Calculated properties

r2SCAN meta-GGA gives GdInO3 [P63cm, #185] (remark: not an altermagnet) a degree of spin polarisation of a current flowing in the best direction of 0.00 %, a max. AM spin splitting of 0.00 eV and an average altermagnetic (AM) splitting of opposite-spin bands of 0.000 eV.
Experiment gives MoSi2 (I4/mmm) a formation enthalpy of -132 kJ/mol (298 K, Knudsen effusion). r2SCAN meta-GGA predicts that β-MoSi2 [P6222, #180] has a formation energy of -0.4 eV per atom.
PBEsol+DMFT at 600 K with U = 5.6 eV, J = 0.5 eV and a fixed double counting predicts that Fe5Co6Si [Immm, #71] (u: 5.6, j: 0.5, double counting: fixed, bands: pbesol, kelvin: 600) has a percentage of magnetic-ion-derived states at the poorer edge of the DMFT gap E_g, reported as 0 if E_g is zero or set by a wide band of 0.00 %.
r2SCAN+U predicts that Co2As2O5 [P-1, #2] has a G of 28 GPa and a modulus of elasticity of 69 GPa.
r2SCAN meta-GGA gives the (110) face of Sr3Bi2O6 [I4/mmm, #139] a surface energy γ of 0.0 J/m2.
r2SCAN meta-GGA predicts that YAgO2 [R-3m, #166] has a G of 31 GPa and a modulus of elasticity of 85 GPa.
As measured, HfW2 (Fd-3m) has a density of 16.8 g/cm³ (approximate). r2SCAN meta-GGA gives C15 HfW2 [Fd-3m, #227] a density of 16.62 g/cc, a formation energy with respect to competing phases of -166 meV/atom, a cohesive energy of 7.60 eV per atom and a Fermi-level density of states of 0.36 per eV per atom.
In the lab, CoO (Fm-3m) shows an ordered moment of 3.8 μB (for Co, bulk). r2SCAN+U+rVV10 predicts that wurtzite CoO [P63mc] has a maximum local magnetic moment of 2.45 μ_B, a volume magnetization μ_0M of 0.00 T and a FM stabilisation energy against the most favourable competing order of -59 meV per magnetic atom.
the RPA on formation and cohesion (on r2SCAN's orbitals) gives SiSeS [Ima2, #46] an ACFDT-RPA formation energy of -0.63 eV per atom and a RPA atomization energy per atom of 3.82 eV per atom.
r2SCAN+U gives Li3Co2FeO6 [C2/m, #12] a mean atomic volume of 8 Å3/atom.
r2SCAN, harmonic gives Ba4B2ON4 [Cmce] a min ω_opt(Γ) (r2SCAN, < 0 if imaginary) of 35 cm-1, an ω_max(Γ) (r2SCAN, no LO-TO splitting) of 1713 cm-1, a lowest r2SCAN vibrational frequency among modes that double the unit cell (negative for an imaginary mode) of 21 cm-1, a frequency of the most unstable phonon mode from r2SCAN (negative, or 0 if all modes are stable) of 0 cm-1, a maximum phonon energy ħω_max (r²SCAN) of 1746 cm-1 and a mean phonon wavenumber at the r²SCAN level of 359 cm-1.
HSE06 hybrid DFT gives Sr2V3O9 [Cc, #9] a formation energy of -2.8 eV per atom.
PBEsol+DMFT at 600 K with a fixed double counting, paramagnetic predicts that V2Cr2C3 [Cmcm, #63] (double counting: fixed, bands: pbesol, kelvin: 600) has a DFT+DMFT mass enhancement factor of 1.29, a linear specific-heat coefficient γ (DMFT, per f.u.) of 14.4 mJ/(mol K²), a DMFT persistent local moment of 0.25 μ_B and an instantaneous local moment from dynamical mean-field theory of 1.945 μ_B.
When MgGeN2 (Pna21) is measured, the density is 4.41 g/cm³ (X-ray density, X-ray powder diffraction). When MgGeN2 (Pna21) is measured, the band gap is 4.28 eV (film, optical transmittance). HSE06 hybrid DFT predicts that orthorhombic MgGeN2 has a computed smallest direct band-gap energy E_g,dir of 4.18 eV and a density of 4.43 g/cc.
r2SCAN+U+rVV10 predicts that the (010) face of MnVOF5·4H2O [P21, #4] (remark: perhaps lowered by a distortion) has a surface energy γ of 0.2 J/m2.
In the lab, SrSi2 (P4332) shows a volume of 23.04 Å³/atom (diffraction). r2SCAN meta-GGA gives SrSi2 [P4332, #212] a mean atomic volume of 23 Å3/atom.
r2SCAN meta-GGA gives the (10-14) face of CoF3 [R-3c, #167] a surface energy γ of 0.5 J/m2.
r2SCAN meta-GGA predicts that LuNiGa [Pnma, #62] has a magnetic moment per atom of 0.0 μB/atom.
r2SCAN+U predicts that SrV4O8 [P21/c, #14] has a G of 41 GPa and a modulus of elasticity of 113 GPa.
r2SCAN meta-GGA gives the (114) surface of MnCo5Ga2 [I4/mmm] a work function Φ of 4.8 eV.
GGA-PBEsol gives Sr2NiRh2 [Cmce, #64] a formation energy of -0.1 eV per atom.
In the lab, SrSe (Fm-3m) shows a density of 4.54 g/cm³ and a cohesive energy of 191 kcal/mol (298 K). r2SCAN meta-GGA predicts that B1 SrSe has a density of 4.48 g/cc and a cohesive energy of 4.54 eV per atom.
AFQMC on cohesion (against r2SCAN) gives CaGeN2 [I-42d, #122] a change in cohesive energy on going from DFT to auxiliary-field QMC of -0.02 eV per atom.
optB86b-vdW gives AsTeSe2 [P1, #1] a density of 5.06 g/cc and a formation energy with respect to competing phases of 101 meV/atom.